Task: estimate the GGA-PBEsol result for NbH (space group I4/mmm) (-1.5% biaxial strain in the (001) plane) (remark: without LO-TO splitting).
Answer: highest zone-center phonon frequency 1487 cm⁻¹

Q: What does GGA-PBEsol give for Al$_{3}$Cu$_{2}$Ir (space group Cmmm) (+1.2% biaxial strain in the (001) plane)?
A: The density of states within about 0.2 eV of the Fermi level is 0.262 states/eV per atom, the energy relative to the unstrained cell is 1.731 meV/atom and the mean in-plane stress, positive in tension is 1.846 GPa.

Q: What does RPBE give for FeMg$_{3}$Si$_{2}$O$_{8}$ (space group Pmc2$_{1}$) (+2% biaxial strain in the (001) plane)?
A: The net magnetic moment is 0.29 μB per atom.

Task: estimate the GGA-PBE result for Al$_{6}$Cd$_{4}$O$_{12}$S (space group I$\bar{4}$3m) (remark: doubtful).
Answer: hole mass (harmonic mean over directions) 5.284 m_e

Task: estimate the MEAM (force field) result for Ni$_{6}$FeMn (space group P4/mmm) (+1.2% biaxial strain in the (110) plane).
Answer: energy relative to the unstrained cell 3.317 meV/atom and mean in-plane stress, positive in tension 3.868 GPa

Task: estimate the GGA-PBE result for VMoN2 (space group P-6m2) (-1.5% biaxial strain in the (0001) plane, other dimensions held).
Answer: calculated band gap 0.00 eV

Q: What does PET-OMAD-S (machine-learned potential) give for Ag3Cu3Sn2 (space group Pm) (+1.5% biaxial strain in the (001) plane)?
A: The energy relative to the unstrained cell is 1.669 meV/atom and the mean in-plane stress, positive in tension is 1.194 GPa.

Q: What does PBE+D3(BJ) give for ordered ZnCl$_{1.5}$Br$_{0.5}$ (space group P3m1) (remark: without LO-TO splitting)?
A: The highest zone-center phonon frequency is 267 cm⁻¹.

Q: What does GGA-PBEsol give for ordered PbHf$_{0.5}$Ti$_{0.5}$O$_{3}$ (space group Fm$\bar{3}$m) (-2.25% biaxial strain in the (001) plane, other dimensions held) (remark: doubtful)?
A: The energy relative to the unstrained cell is 20.26 meV/atom.

Task: estimate the GFN1-xTB (tight binding) result for Si$_{2}$CGe (space group I$\bar{4}$2d) (+2% biaxial strain in the (001) plane, other dimensions held) (remark: without LO-TO splitting).
Answer: highest zone-center phonon frequency 510 cm⁻¹

Q: What does GGA-PBEsol give for Na6CS (space group Pmmm) (at 1.5 GPa)?
A: The density of states within about 0.2 eV of the Fermi level is 0.298 states/eV per atom.

Task: estimate the PET-MAD-S 1.6 (machine-learned potential) result for PdS (space group P63/mmc).
Answer: formation energy -0.28 eV per atom
Experiment gives PdS (P42/m) a formation enthalpy of -0.39 eV/atom (298 K).

Q: What does GGA-PBEsol give for Mo5B2Si (space group I4/mcm)?
A: The volume is 12.4 Å³ per atom.
Measurements on it find a volume of 12.46 Å³/atom (diffraction).

Task: estimate the GGA-PBEsol result for post-perovskite RuCaO$_{3}$ (remark: without LO-TO splitting).
Answer: highest zone-center phonon frequency 662 cm⁻¹

Q: What does MACE-MPA-0 (machine-learned potential) give for Ni$_{2}$PdSi$_{3}$ (space group P4mm) (-1% uniaxial strain along [100])?
A: The volume is 12.4 Å³ per atom.

Q: What does GGA-PBE give for Hf2CoPd2Si4 (space group Imm2)?
A: The volume is 17.0 Å³ per atom.